First-principles data

fluorite-type MgF2 | GLLB-SC | calculated smallest direct gap 12.24 eV [observed: MgF2 (P42/mnm): optical gap 11.8 eV (single crystal)]
wurtzite AlN [P63mc], -3% uniaxial strain along [11-20] | GGA-PBE | lowest optical phonon at the zone centre (negative if imaginary) 227.7 cm⁻¹ | mean electronic relative permittivity 4.526 [observed: unstrained AlN (P63mc): electronic permittivity 4.6]
ordered Na0.5Li2.5Bi [P3m1], on the lattice of NaLi5Sb2 | GGA-PBEsol | calculated smallest direct gap 0.709 eV
In2GaAlN4 [I-4], +1.5% shear strain between [100] and [001] | PBE+D3(BJ) | energy relative to the unstrained cell 1.078 meV/atom | shear stress 1.727 GPa
HfNb2TiC4 [C2/m], +2.4% biaxial strain in the (001) plane | GGA-PBE | volume 11.8 Å³ per atom
NbTa2MoC4 [Cmm2] | GGA-PBEsol | calculated band gap 0.00 eV
lithium formate monohydrate (LiCH3O3), -1% biaxial strain in the (001) plane | optB88-vdW | calculated band gap 5.21 eV
L10 TiGa [P4/mmm] | SevenNet-0 (machine-learned potential) | volume 15.7 Å³ per atom
ordered Si0.5Ge0.5 [I-4m2] | GGA-PBE (remark: without LO-TO splitting) | top optical phonon 461 cm⁻¹ [observed: Si0.5Ge0.5 (diamond-type random alloy, Fd-3m): highest zone-centre phonon 490 cm⁻¹ (film, 300 K, Raman scattering)]
Te [Pm-3m], +4.5% shear strain between [110] and [001] | GGA-PBEsol (remark: doubtful) | energy relative to the unstrained cell 0.585 meV/atom
beta-In2Se3 [R-3m] | PBE+D3(BJ) | energy of formation -0.49 eV per atom [observed: In2Se3 (R3m): formation enthalpy -275.8 kJ/mol (recommended value from an assessment of experiments)]
HfSn3O8 [I-42m], at 5 GPa | optB88-vdW | mean electron mass 0.24 electron masses
ordered Al0.75In0.25P [Amm2] | HSE06@PBE | calculated smallest direct gap 2.204 eV
ZrTiPt2Si4 [Pm], +1.5% biaxial strain in the (010) plane, other dimensions held | PET-MAD-S 1.6 (machine-learned potential) | energy relative to the unstrained cell 5.978 meV/atom | mean in-plane stress, positive in tension 4.088 GPa
K2OsCl5Br [I4mm] | RPBE | density of states within about 0.2 eV of the Fermi level 0.685 states/eV per atom | spin polarisation near the Fermi level -100 % | largest spin moment on one atom 1.443 μB
ScInSi2O7 [C2], at 3 GPa | mBJ | hole mass (harmonic mean over directions) 2.671 m_e
PbGe [F-43m] | RPBE (remark: without LO-TO splitting) | top optical phonon 160 cm⁻¹
Sn3GeSi2N8 [Pm], -3.6% biaxial strain in the (001) plane, other dimensions held | GGA-PBEsol | mean distance to the nearest neighbour 1.845 Å | shortest distance from Sn to its first shell of neighbours 1.970 Å | longest distance from Sn to its first shell of neighbours 2.104 Å
Ag3Cu3Sn2 [Pmm2], +1.5% biaxial strain in the (001) plane | PET-OMAD-S (machine-learned potential) | volume 16.2 Å³ per atom
cubic SrTiO3 [Pm-3m], -1.5% uniaxial strain along [001] | B3LYP | calculated smallest direct gap 3.910 eV [observed: unstrained SrTiO3 (perovskite, Pm-3m): smallest direct gap 3.75 eV (ellipsometry)]
Cr2OSCl2 [Pmm2] | r2SCAN+rVV10 (remark: doubtful) | mean electron mass 1.30 electron masses
rock-salt YN [Fm-3m] | r²SCAN | volume 14.7 Å³ per atom [observed: volume 14.65 Å³/atom (diffraction)]
WMo3SSe7, nanosheet, +2% biaxial strain in its plane | r²SCAN | hole mass (harmonic mean over directions) 2.224 m_e | energy relative to the unstrained cell 10.94 meV/atom | mean in-plane stress, positive in tension 2.796 N/m
Cd2STe [P3m1], P3m1 order with 38% unlike pairs | r²SCAN | volume 30.1 Å³ per atom
cubic perovskite BaTiO3 | RPBE | calculated band gap 1.72 eV [observed: band gap 3.41 eV (thermal gap from high-temperature equilibrium conductivity (above 600 C), conductivity minimum vs PO2)]
InAl2P2As [P3m1] | PET-OMat-S (machine-learned potential) | bulk modulus 67 GPa
ScSb3Se2Te4, sheet, +4.8% uniaxial strain in its plane, at right angles to a shortest lattice vector, other dimensions held | HSE (remark: doubtful) | ionization potential 5.31 eV
Al2NP [R3m], +2.4% biaxial strain in the (0001) plane, other dimensions held | GGA-PBEsol (remark: doubtful) | energy relative to the unstrained cell 12.02 meV/atom
CaCuP [P63/mmc], +1.5% uniaxial strain along [0001] | revTPSS | density of states within about 0.2 eV of the Fermi level 0.177 states/eV per atom
TiSi3C4 [P3m1] | r²SCAN | volume 11.0 Å³ per atom
Ti2MoN3 [P-3m1] | PET-OMAD-S (machine-learned potential) (remark: without LO-TO splitting) | top optical phonon 589 cm⁻¹
Hf2Ni2Al [P4/mbm], +0.8% biaxial strain in the (001) plane | PET-MAD-S 1.6 (machine-learned potential) | volume 15.9 Å³ per atom